GGA-PBEsol run on monoclinic ordered Ba0.6Sr0.4TiO3 (C2/m) finished: formation enthalpy = -3.2 eV per atom
r2SCAN+U run on layered lithium cobalt oxide finished: formation enthalpy = -1.7 eV per atom [experiment: formation enthalpy -678.1 kJ/mol (powder, 298 K, high-temperature oxide melt drop solution calorimetry)]